We ran DFT-r2SCAN on monoclinic Pb2SnCdSe4 in Pm (remark: without LO-TO splitting) and found that its highest zone-center phonon frequency is 193 cm-1.
We ran DFT-r2SCAN on KNa4CuO2Se in P4/mmm (+1.5% uniaxial strain along [001]) (remark: without LO-TO splitting) and found that its highest zone-center phonon frequency is 644 cm-1.
We ran PET-OMat-S (machine-learned potential) on chalcopyrite copper aluminum ditelluride (under biaxial strain of -2.4% in the (001) plane) (remark: without LO-TO splitting) and found that its highest zone-center phonon frequency is 321 cm-1.
We ran PET-MAD-S 1.6 (machine-learned potential) on tetragonal HgSn4Se5 in I4/m (remark: without LO-TO splitting) and found that its highest zone-center phonon frequency is 129 cm-1.
When rhombohedral K3AuC4N4 in R3c is calculated with DFT-PBEsol (remark: without LO-TO splitting), the highest zone-center phonon frequency is 2098 cm-1.
When cubic NbMn in Pm-3m is calculated with DFT-PBEsol (remark: without LO-TO splitting), the highest zone-center phonon frequency is 234 cm-1.
We ran DFT-PBEsol on LuZr3In2 in P-3m1 (remark: without LO-TO splitting) and found that its highest zone-center phonon frequency is 195 cm-1.
We ran PET-OMat-S (machine-learned potential) on tetragonal Sc3RuAg2 in P4/mmm (+1% uniaxial strain parallel to [001]) (remark: without LO-TO splitting) and found that its highest zone-center phonon frequency is 282 cm-1.
We ran PET-OMat-S (machine-learned potential) on tetragonal AgCoB in P4/nmm (remark: without LO-TO splitting) and found that its highest zone-center phonon frequency is 550 cm-1.
We ran DFT-HSE06 on tetragonal GdSnC in P4/nmm (with the lattice vectors of GdSnO) (remark: without LO-TO splitting) and found that its highest zone-center phonon frequency is 449 cm-1.
When Ti3Pt4 in I4/mmm (-0.8% uniaxial strain along [100]) is calculated with DFT-r2SCAN (remark: without LO-TO splitting), the highest zone-center phonon frequency is 272 cm-1.
We ran DFT-PBEsol on orthorhombic yttrium oxide in Pbcn (remark: without LO-TO splitting) and found that its highest zone-center phonon frequency is 565 cm-1. As measured, Y2O3 (Ia-3) has a highest zone-centre phonon of 592 cm⁻¹ (powder, Raman).
We ran DFT-r2SCAN on tetragonal PdPtAgGa in I4/mmm (ε_biax = +2% in the (001) plane, all other strains zero) (remark: without LO-TO splitting) and found that its highest zone-center phonon frequency is 208 cm-1.
When Co2PtNiAlSi in I212121 (-1% biaxial strain in the (100) plane) is calculated with DFT-r2SCAN (remark: without LO-TO splitting), the highest zone-center phonon frequency is 439 cm-1.
When tetragonal CdHg2ZnTe4 in P-4m2 (under biaxial strain of +1% in the (110) plane) is calculated with PET-OMat-S (machine-learned potential) (remark: without LO-TO splitting), the highest zone-center phonon frequency is 163 cm-1.
We ran DFT-r2SCAN on trigonal MgLaCu2Zn2 in P-3m1 (with the lattice vectors of MgLaAu2Zn2) (remark: without LO-TO splitting) and found that its highest zone-center phonon frequency is 208 cm-1.
When rhombohedral Pb4SnTe5 in R-3m is calculated with GFN1-xTB (tight binding) (remark: without LO-TO splitting), the highest zone-center phonon frequency is 192 cm-1.
When monoclinic ScSbO4 in P2/c is calculated with SevenNet-l3i5+D3(BJ) (machine-learned potential) (remark: without LO-TO splitting), the highest zone-center phonon frequency is 737 cm-1.
When B2 rhodium aluminide in Pm-3m (under biaxial strain of -1% in the (110) plane) is calculated with rev-vdW-DF2 (remark: without LO-TO splitting), the highest zone-center phonon frequency is 295 cm-1.
When BePbSb2 in I-42d (+2% biaxial strain in the (100) plane) is calculated with PET-OMAD-S (machine-learned potential) (remark: without LO-TO splitting), the highest zone-center phonon frequency is 478 cm-1.
We ran PET-OMAD-S (machine-learned potential) on CaBiSe3 in C2/m (remark: without LO-TO splitting) and found that its highest zone-center phonon frequency is 209 cm-1.
When rhombohedral cesium hexafluoroosmate(V) in R-3 (-1.5% uniaxial strain parallel to [1-100]) is calculated with DFT-HSE06 (remark: without LO-TO splitting), the highest zone-center phonon frequency is 693 cm-1.
When rhombohedral Na2HfSO6 in R-3 is calculated with MACE-MPA-0 (machine-learned potential) (remark: without LO-TO splitting), the highest zone-center phonon frequency is 792 cm-1.
When monoclinic Pb2MgSnSe4 in P2/m (ε = +2.25% along [010], all other strain components zero) is calculated with DFT-PBEsol (remark: without LO-TO splitting), the highest zone-center phonon frequency is 173 cm-1.
We ran DFT-PBEsol on monoclinic In2GaAs2P in Cm (remark: without LO-TO splitting) and found that its highest zone-center phonon frequency is 340 cm-1.
When YHBr2 in P63/mmc is calculated with PET-MAD-S 1.6+D3(BJ) (machine-learned potential) (remark: without LO-TO splitting), the highest zone-center phonon frequency is 1162 cm-1.
When Ti6Cd2Cu in Fmmm is calculated with DFT-PBEsol (remark: without LO-TO splitting), the highest zone-center phonon frequency is 281 cm-1.
We ran PET-MAD-S 1.6 (machine-learned potential) on Sr2PdAg in R3m (remark: without LO-TO splitting) and found that its highest zone-center phonon frequency is 174 cm-1.
We ran DFT-PBEsol on tetragonal cadmium thioaluminate in I-4 (with the lattice vectors of CdAl2Se4) (remark: without LO-TO splitting) and found that its highest zone-center phonon frequency is 398 cm-1. Experimentally, unstrained CdAl2S4 (I-4) has a highest zone-centre phonon of 446.9 cm⁻¹ (single crystal, Raman scattering at room temperature).
When rhombohedral ScTaP2 in R-3m is calculated with optB88-vdW (remark: without LO-TO splitting), the highest zone-center phonon frequency is 371 cm-1.
We ran PET-OMat-S (machine-learned potential) on tetragonal NbAu4 in I4/m (ε = -2.4% along [001], all other strain components zero) (remark: without LO-TO splitting) and found that its highest zone-center phonon frequency is 162 cm-1.
When CdB2O4 in Cccm (+1.6% uniaxial strain along [100]) is calculated with DFT-PBEsol (remark: without LO-TO splitting), the highest zone-center phonon frequency is 1183 cm-1.